DFT results

r2SCAN meta-GGA run on (101)-oriented TiNi₈ surface in I4/mmm, #139, film thickness 12.7 Å finished: vacuum work function = 4.6 eV
DFT-LDA run on (001)-oriented Rh₂MoO₆ surface in P4₂/mnm, #136, film thickness 13.5 Å finished: vacuum work function = 4.6 eV
DFT-LDA run on (101)-oriented RhGa₄ surface in P4̄2₁c, #114, film thickness 7.9 Å finished: vacuum work function = 4.1 eV
r2SCAN meta-GGA run on (001)-oriented Ca₄IrPt surface in C2/c, #15, film thickness 7.8 Å finished: vacuum work function = 3.0 eV
MS0 run on (001)-oriented TaAsTe surface in Immm, #71, film thickness 12.9 Å finished: vacuum work function = 4.8 eV
BLYP run on (101̄0)-oriented ScRu₃Sn₂ surface in P3̄m1, #164, film thickness 11.7 Å finished: vacuum work function = 3.3 eV
DFT (PBEsol) run on NbW3Mo8 in Cmmm, (010) surface, 14.1 Å film finished: vacuum work function = 4.1 eV
r2SCAN meta-GGA run on (112̄0)-oriented BaZn₂Al surface in R3m, #160, film thickness 8.7 Å finished: vacuum work function = 2.8 eV
HSE06 hybrid DFT run on (100)-oriented CaMnAsH surface in P4/nmm, #129, film thickness 5.7 Å (remark: doubtful) finished: vacuum work function = 3.0 eV
HSE06 hybrid DFT run on (110)-oriented Ru₂Rh₂NiAl₅ surface in P4mm, #99, film thickness 4.2 Å finished: vacuum work function = 4.8 eV
HSE06 hybrid DFT run on CuAl3 in R-3m, (11-20) surface, 4.2 Å film finished: vacuum work function = 4.4 eV
HSE12s run on (101̄0)-oriented Pd₅Sn surface in R32, #155, film thickness 5.5 Å finished: vacuum work function = 4.9 eV
r2SCAN meta-GGA run on V3W3Mo in P-1, (010) surface, 12.6 Å film finished: vacuum work function = 4.1 eV
HSE06 hybrid DFT run on (110)-oriented Ba₃Ca surface in P4/mmm, #123, film thickness 10.1 Å finished: vacuum work function = 2.4 eV
r2SCAN meta-GGA run on WMoAl2 in P4mm, (110) surface, 6.8 Å film finished: vacuum work function = 4.6 eV
HSE03+SOC run on (100)-oriented nickel bismuthide surface in Cmcm, #63, film thickness 5.5 Å finished: vacuum work function = 4.0 eV
BEEF-vdW run on HfSTe in P2/m, #10, two-dimensional (2D) nanosheet, 1 ML finished: vacuum work function = 5.2 eV
DFT (PBEsol) run on (112̄0)-oriented CoAu₂CuSn₄ surface in P3m1, #156, film thickness 10.3 Å finished: vacuum work function = 4.5 eV
r2SCAN meta-GGA run on Ca3Ag2Zn in P4/mmm, (110) surface, 10.2 Å film finished: vacuum work function = 2.9 eV
DFT (PBEsol) run on Nb₄SiBi₂, film, in (100) orientation,, thickness: approx. 10 Å, indexing: ordered cell, substitution: Ta for outermost Nb finished: vacuum work function = 4.4 eV
HSE06 hybrid DFT run on (110)-oriented AgZn₂Ga surface in P4/mmm, #123, film thickness 4.8 Å (remark: doubtful) finished: vacuum work function = 4.4 eV
HSE06 hybrid DFT run on Ag2Cu3In in Cm, (010) surface, 9.1 Å film finished: vacuum work function = 4.1 eV
BLYP run on LaAu2GaSi in P4/nmm, (100) surface, 4.3 Å film finished: vacuum work function = 3.4 eV
DFT (PBEsol) run on (010)-oriented CaIrGaSn surface in Cmc2₁, #36, film thickness 10.5 Å finished: vacuum work function = 3.0 eV
DFT (PBEsol) run on SnPt₂Se₆, In on the Sn site in a sheet, 1-in-4 replacement finished: vacuum work function = 5.8 eV
HSE06 hybrid DFT run on V11Cr in Cmmm, (010) surface, 18.8 Å film finished: vacuum work function = 5.0 eV
r2SCAN meta-GGA run on (112̄0)-oriented 1T-palladium diselenide surface, film thickness 5.6 Å finished: vacuum work function = 5.5 eV [expt.: PdSe2 (puckered pentagonal layered, Pbca): work function 4.88 eV (film, 20 layers, Kelvin probe force microscopy)]
r²SCAN+SOC run on (101̄0)-oriented YNb₂B₆ surface in P6/mmm, #191, film thickness 4.7 Å finished: vacuum work function = 4.8 eV
HSE06 hybrid DFT run on (010)-oriented HfNiSi₃ surface in Cmmm, #65, film thickness 10.1 Å finished: vacuum work function = 5.5 eV
DFT (PBEsol) run on (112̄0)-oriented Ti₃VC₂Sb₂ surface in P3m1, #156, film thickness 6.4 Å finished: vacuum work function = 4.1 eV
HSE12+SOC run on (110)-oriented IrRhGe₄ surface in I4₁/amd, #141, film thickness 4.2 Å finished: vacuum work function = 4.8 eV
HSE06 hybrid DFT run on HfNb2Sn in P21/m, (010) surface, 7.2 Å film finished: vacuum work function = 3.8 eV